At the PBEsol level, Ca4Sc6O13 (space group I-43m) shows a formation energy from the elements of -3.2 eV atom⁻¹.

According to WC, Ga2AlSb3 (space group I-4m2) has a calculated smallest valence-to-conduction band gap at the same k-point of 0.393 eV.

According to MS0, AlO2Tl (space group P63/mmc) has a V/N of 12 Å3/atom. In experiments on AlO2Tl (R-3m), the volume is 14.90 Å³/atom (diffraction).

At the r2SCAN level, AgPdTi4Zr6 (space group I4/mmm) (remark: without LO-TO splitting) shows a highest-frequency Γ mode without LO–TO splitting of 227 cm-1.

At the rSCAN level, HfN4TiZn2 (space group P2/m) shows an effective mass of electrons of 0.73 m₀.

According to PBEsol, Ga3InPSb3 (space group P3m1) (-2% uniaxial strain along [1-100]) has a lowest optical phonon frequency at Γ (imaginary shown as negative) of 28.76 cm-1.

At the LDA level, Ge3O2Se4 (space group P1) (-1.2% biaxial strain in the (010) plane) shows a V/N of 22 Å3/atom.

At the r²SCAN+rVV10 level, Al3Ga5Sb8 (space group R3m) (remark: doubtful: it includes the strain energy of another functional's geometry) shows a formation energy from the elements of -0.2 eV atom⁻¹.

At the r²SCAN+D3(BJ) level, AsClSe (space group P3m1) (-1.5% biaxial strain in the (0001) plane) (remark: without LO-TO splitting) shows a highest-frequency Γ mode without LO–TO splitting of 290 cm-1.

At the r2SCAN level, BaF6Pb2 (space group Immm) (at 5 GPa) shows a distance from lead to the furthest atom in its first coordination sphere of 2.534 Å and a volumetric strain of -5.894 %.

At the r²SCAN+rVV10 level, 1T-MnSe2 (space group P-3m1) shows a magnetization M of 1.0 Bohr magnetons per atom. When MnSe2 (P-3m1) is measured, the saturation moment per atom is 1.3 μB (monolayer, film, approximate, MBE-grown on GaSe-seeded GaAs).

At the HSE06 level, Ni2W (space group Immm) (on the lattice of WPt2) shows a density of electronic states g(E) within roughly 0.2 eV on either side of the Fermi level of 0.501 states/eV per atom and an average Fermi velocity of 5.386 10⁵ m/s.

At the PBEsol level, Br4Na2Sr (space group C2/m) shows a Debye temperature from elastic constants of 135.6 K.

At the B3PW91 level, AsBGaN (space group P-6m2) (+1% biaxial strain in the (0001) plane, other dimensions held) shows a calculated band-gap energy of 0.9 eV.

At the r2SCAN level, CHf2N3Ti2 (space group Pmmm) shows a compression modulus of 278 GPa.

At the PBEsol level, BiBrSSr4Te (space group I-4m2) shows a formation energy from the elements of -1.7 eV atom⁻¹.

At the PET-OMat-S (machine-learned potential) level, LiMgRh2 (space group Fm-3m) shows a compression modulus of 103 GPa.

At the rVV10 level, Hf2ZrS2Se4 (space group C2/m) shows a V/N of 25 Å3/atom.

At the optB88-vdW level, C4Ge3Si (space group Pm) shows a formation energy from the elements of 0.8 eV atom⁻¹.

According to SevenNet-l3i5 (machine-learned potential), Ba3La4Se9 (space group R3) (remark: without LO-TO splitting) has a highest-frequency Γ mode without LO–TO splitting of 192 cm-1.

At the HSE06 level, Ag7Cu (space group Fmmm) shows a density of electronic states g(E) within roughly 0.2 eV on either side of the Fermi level of 0.251 states/eV per atom.

According to r2SCAN, LiO8 (space group Cm) (at 6 GPa) has a V/N of 9 Å3/atom.

At the PBEsol+D3(BJ) level, Ga5Al3P8 (space group P3m1) shows a calculated band-gap energy of 1.4 eV.

According to B3LYP, Al2InN4Sc (space group R-3m) has a calculated band-gap energy of 3.1 eV.